BiBeO2F (space group P4mm, #99) was studied in DFT-r2SCAN, where its mass per unit volume equals 7.59 g/cc, its formation energy with respect to competing phases equals 208 meV per atom and its cohesion energy equals 4.65 eV per atom.

Bi4GaB11S24 (space group P1, #1) was studied in r²SCAN+rVV10, where its magnetization M equals 0.00 μ_B/atom.

Within PBEsol, harmonic, KLa2CuTeS3 (space group Cmcm, #63) is found to have a PBEsol-calculated frequency of the lowest-lying cell-doubling phonon (negative for an unstable mode) of 10 1/cm, a highest Γ-point phonon frequency without LO-TO splitting (PBEsol) of 297 1/cm, a highest phonon frequency calculated with PBEsol of 305 1/cm and a lowest non-acoustic phonon frequency at Γ using the PBEsol functional (negative values denote imaginary modes) of -7 1/cm.

ZrSbAs (space group P4/nmm, #129) was studied in DFT-r2SCAN, where its mass per unit volume equals 7.11 g/cc, its cohesion energy equals 4.33 eV per atom and its electronic DOS g(EF) equals 0.322 per eV per atom.

Within an optimally tuned hybrid with spin-orbit coupling, LuTeI (space group Pmmn, #59) is found to have a computed band-gap energy of 2.25 eV.

Within DFT-r2SCAN, Y4Ni2C5 (space group Pmm2) is found to have a computed band-gap energy of 0.00 eV.

tetragonal lead bismuth niobate was studied in DFT-r2SCAN (remark: or more), where its electron effective mass in the heaviest direction equals 50 m₀ and its highest hole effective mass in any crystal direction equals 50 m₀.

Within isotropic Eliashberg theory in PBEsol, Cu3AlS4 (space group P-43m, #215) is found to have an isotropic Eliashberg Tc of 0.0 K.

Within DFT-r2SCAN, FrPb2Ta3O10 (space group Amm2, #38) is found to have a mass per unit volume of 9.06 g/cc and a formation energy with respect to competing phases of 12 meV per atom.

In the lab, PdAsS (P213) shows a volume of 17.56 Å³/atom (diffraction). Within DFT-r2SCAN, PdAsS (space group Pca21, #29) is found to have a volume per atom of 17.9 Å3/atom.

Within DFT-r2SCAN, LaPdP (space group P63/mmc, #194) is found to have a volume per atom of 21.1 Å3/atom.

Within DFT-r2SCAN, bismuth selenochloride (space group Pnma, #62) is found to have an optical dielectric constant of 8.58.

Within r²SCAN+rVV10, CsBaSb (space group Pnma) is found to have a lowest optical phonon frequency ω_opt(Γ) of 36 1/cm and a highest zone-centre phonon wavenumber with the longitudinal-optical (LO) correction of 132 1/cm.

FeGaN2 (space group I-42d) was studied in r²SCAN, averaged at 300 K, where its mean hole effective mass mh* equals 1.56 m₀.

Cu4Zn3Ge (space group Im-3m, #229) was studied in DFT-r2SCAN, where its magnetization M equals 0.00 μ_B/atom.

Within DFT-r2SCAN, TiSnO4 (space group Cmm2, #35) is found to have an optical dielectric constant of 5.06, a lowest optical phonon frequency ω_opt(Γ) of 133 1/cm and a highest zone-centre phonon wavenumber with the longitudinal-optical (LO) correction of 804 1/cm.

Within DFT-r2SCAN, ScNiPH (space group P-6m2, #187) is found to have an E_f of -1.00 eV per atom.

Within DFT-PBEsol, LiZrGa2 (space group Fm-3m, #225) is found to have a volume per atom of 16.9 Å3/atom.

Within DFT (LDA), LiLaMo3O8 (space group P3m1) is found to have a volume per atom of 11.8 Å3/atom.

Within r²SCAN+rVV10, Nb2PTe2 (space group P63/mmc, #194) is found to have an E_f of -0.70 eV per atom.

RhPdBe2 (space group Fm-3m, #225) was studied in DFT-r2SCAN, where its resistivity ρ at 300 K equals 3.7 μΩ-cm.

Within DFT-r2SCAN, Y3NiGa5 (space group P-62m) is found to have a line resistivity at 8 nm linewidth and 300 K (square cross-section, r2SCAN) of 63.3 μΩ-cm.

Within r²SCAN, of the electrons alone, at long wavelengths, NaLiI2 (space group I-42d) is found to have a n of 1.660 and a birefringence of 0.002.

K2NiTe2 (space group Immm, #71) was studied in r²SCAN+rVV10, where its magnetization M equals 0.00 μ_B/atom.

Within DFT-r2SCAN, Cs2RhTlH6 (space group Fm-3m, #225) is found to have a me* of 0.52 m₀.

Within r²SCAN+rVV10, CaGaF5 (space group C2/c, #15) is found to have a magnetization M of 0.00 μ_B/atom.

Co2Al2Ge (space group P-3m1, #164) was studied in DFT-r2SCAN, where its mass per unit volume equals 6.14 g/cc, its cohesion energy equals 4.41 eV per atom and its electronic DOS g(EF) equals 0.591 per eV per atom.

HgTaF6 (space group C2/m, #12) was studied in an optimally tuned hybrid (PBE-based), where its tuned fraction of short-range exact exchange equals 50.0 % and its Wannier spread Ω of the orbital used for tuning equals 5.39 Å².

CsLi2YF6 (space group Fm-3m, #225) was studied in DFT-HSE06 (remark: without LO-TO splitting), where its highest optical phonon frequency at Γ equals 452 1/cm.

When LiZnN (antifluorite type, F-43m) is measured, the density is 4.61 g/cm³. Within rev-vdW-DF2, lithium zinc nitride (space group P63mc, #186) is found to have a mass per unit volume of 4.22 g/cc and a formation energy with respect to competing phases of 96 meV per atom.

Within DFT-r2SCAN, RbInBr2F2 (space group P4/mmm, #123) is found to have a magnetization M of 0.00 μ_B/atom.

Within DFT-r2SCAN, LiCuCN2 (space group Cmme) is found to have a mass per unit volume of 2.80 g/cc, a formation energy with respect to competing phases of 137 meV per atom and a cohesion energy of 4.78 eV per atom.